Computed values

C4O4Ru [Ibam]
functional: r²SCAN+rVV10
mean atomic volume: 15 Å3/atom
lab value: C4O4Ru (P21/c): volume = 15.82 Å³/atom (293 K, diffraction)

AlBaCa2FO4 [I4/mcm]
functional: r2SCAN
mean atomic volume: 13 Å3/atom

SrBiFeNbO6 [R3]
functional: PBEsol
mean atomic volume: 13 Å3/atom

Li2S2SeSn [Cmc2_1]
functional: r2SCAN
mean atomic volume: 23 Å3/atom

Ba2BrLiO6 [Fm-3m]
functional: MACE-MPA-0 (machine-learned potential)
mean atomic volume: 14 Å3/atom

Al2O5Sr2 [P4/mmm]
functional: CHGNet 0.3.0 (machine-learned potential)
mean atomic volume: 12 Å3/atom

N [Cmcm], 1.5 GPa
functional: r²SCAN+D3(BJ)
mean atomic volume: 16 Å3/atom

Hf4InC2Sb [P-6m2]
functional: LDA
mean atomic volume: 17 Å3/atom

Co2Ta [Fd-3m], (001)-plane biaxial strain: +1.5%
functional: PBEsol
mean atomic volume: 12 Å3/atom
lab value: unstrained Co2Ta (Fd-3m): volume = 12.59 Å³/atom (diffraction)

NaPb2F5 [I4/mmm]
functional: r²SCAN+rVV10
mean atomic volume: 16 Å3/atom

Co2NiSi3Zr3 [P3m1]
functional: r2SCAN
mean atomic volume: 16 Å3/atom

Ca3MnNiO6 [R-3c]
functional: PBEsol
remark: not the ground state
mean atomic volume: 11 Å3/atom

GePdPtSi [Pm], ε_[001] = +2%, uniaxial
functional: SevenNet-l3i5 (machine-learned potential)
mean atomic volume: 16 Å3/atom

As2Te3W [P-3m1]
functional: LDA
mean atomic volume: 24 Å3/atom

Al2C3Fe5 [R-3m]
functional: r2SCAN
mean atomic volume: 10 Å3/atom

Pb3SSe2 [P-3m1], (0001)-plane biaxial strain: -1.5%
functional: LDA
mean atomic volume: 26 Å3/atom